Simulation summary

With vdW-DF-cx, we obtain for HfSn3S4Se4 [Pm] (remark: doubtful: it includes the strain energy of another functional's geometry) an enthalpy of formation of -0.75 eV atom⁻¹.
With HSE, we obtain for Sc$_4$CGa$_2$ [I4/mmm] (constrained to the Y$_4$CGa$_2$ lattice) a calculated E$_g$ of 0.00 eV.
When Zn2V2O7 (C2/m) is measured, the volume is 12.71 Å³/atom (diffraction). Calculations on α-zinc pyrovanadate with GGA-PBEsol yield an average volume per atom of 13.2 Å^3/atom.
Calculations on RbEuSe$_2$ [R-3m] with GGA-PBEsol yield an average DOS within approximately ±0.2 eV of the Fermi level of 1.081 states/eV per atom, a ⟨v$_F$⟩ of 1.371 10⁵ m/s, a spin polarization near the Fermi level of 98.77 % and a max. atomic spin moment m$_s$ of 6.266 μB.
Calculations on B$_2$AsSb [Aem2] with HSE yield a calculated E$_g$ of 1.44 eV.
Calculations on SiZrGe2O8 [P-42m] with HSE yield a calculated E$_g$ of 3.84 eV.
With GGA-PBEsol, we obtain for U2Zr [P6/mmm] an average volume per atom of 19.7 Å^3/atom.
Calculations on Pt$_5$Pd$_2$Zn [I4/mmm] ((100) in-plane biaxial strain of +1.2%) with SOGGA11 yield a calculated E$_g$ of 0.00 eV.
With PBEsol+DMFT, we obtain for Ta2RhTe6 [C2/m] a calculated E$_g$ of 0.00 eV.
With r²SCAN, we obtain for ScPtAu$_7$ [Imm2] a density ρ of 17.14 g cm⁻³, an avg. NN distance r$_{NN}$ of 2.816 Å, an a-axis length of 4.206 Å, a b lattice parameter of 8.620 Å, a c-axis length of 8.650 Å and a mean bond length between the Sc site and its 12 nearest neighbours of 2.892 Å.
Calculations on Sc$_4$As$_3$S [Cmmm] with SevenNet-l3i5 (machine-learned potential) yield a bulk elastic modulus of 80 GPa.
With N12, we obtain for In2ZnN [Cmcm] (-1.5% uniaxial strain along [100]) an average DOS within approximately ±0.2 eV of the Fermi level of 0.219 states/eV per atom.
With r²SCAN, we obtain for C$_4$Si [R3m] (under uniaxial strain of -1.2% in the [0001] direction) an average volume per atom of 7.5 Å^3/atom.
With GLLB-SC, we obtain for PbCd$_2$SeTe$_2$ [Cm] a direction-averaged hole mass m$_h$ (harmonic mean) of 0.712 mₑ.
Calculations on In3Ga5Se5S3 [P3m1] (at 2 GPa) with rev-vdW-DF2 yield an average volume per atom of 24.0 Å^3/atom.
With MS-B86bl, we obtain for C$_6$H$_4$BClF$_3$NO$_2$ [C2/c] a calculated minimum direct band gap of 4.171 eV.
With SCAN, we obtain for YO2 [P42/mnm] (remark: doubtful: it includes the strain energy of another functional's geometry) an enthalpy of formation of -2.78 eV atom⁻¹.
With OFR2, we obtain for SrMoO3 [Imma] (+1.5% uniaxial strain along [001]) an average volume per atom of 12.5 Å^3/atom.
Calculations on ordered In$_{0.5}$Al$_{0.5}$P$_{0.5}$Sb$_{0.5}$ [P3m1] with r²SCAN yield an enthalpy of formation of -0.33 eV atom⁻¹.
Calculations on HfWS$_2$Se$_2$ [P-3m1] with rVV10 yield an average volume per atom of 21.9 Å^3/atom.
With r²SCAN, we obtain for Ba2AgSbO6 [I4/m] (+2.4% uniaxial strain along [001]) a calculated E$_g$ of 1.10 eV.
With SevenNet-l3i5 (machine-learned potential), we obtain for lithium niobate-type zinc metagermanate (at 1.5 GPa) an average volume per atom of 9.9 Å^3/atom.
Calculations on KReBr$_6$ [R-3] ((0001) in-plane biaxial strain of -2%) with DFT-LDA yield an average DOS within approximately ±0.2 eV of the Fermi level of 0.598 states/eV per atom, a spin polarization near the Fermi level of 96.01 % and a max. atomic spin moment m$_s$ of 1.431 μB.
With GGA-PBEsol, we obtain for Rb2GeBr2I2 [I4/mmm] (-1% biaxial strain in the (001) plane) an average volume per atom of 37.5 Å^3/atom.